{"formula": "Tb2O2Se", "sg": "P-3m1", "xc": "r2SCAN+rVV10", "cell volume per atom [Å3/atom]": 17}
{"formula": "In2TiF6", "sg": "P-3m1", "xc": "r2SCAN", "cell volume per atom [Å3/atom]": 16}
{"formula": "WKSbO6", "sg": "Ima2, #46", "xc": "r2SCAN+rVV10", "cell volume per atom [Å3/atom]": 15}
{"formula": "alpha-cobalt", "sg": "P63/mmc, #194", "xc": "r2SCAN", "cell volume per atom [Å3/atom]": 11, "experiment": "volume 11.08 Å³/atom (diffraction)"}
{"formula": "Ti3ScN4", "sg": "Cmmm, #65", "xc": "r2SCAN", "cell volume per atom [Å3/atom]": 10}
{"formula": "platinum sesquisulfide", "sg": "R-3m, #166", "xc": "r2SCAN+D4", "cell volume per atom [Å3/atom]": 18}
{"formula": "Y3PtO", "sg": "Cmcm", "xc": "r2SCAN", "cell volume per atom [Å3/atom]": 21}
{"formula": "Mg3GaN", "sg": "Pm-3m", "xc": "r2SCAN", "cell volume per atom [Å3/atom]": 15}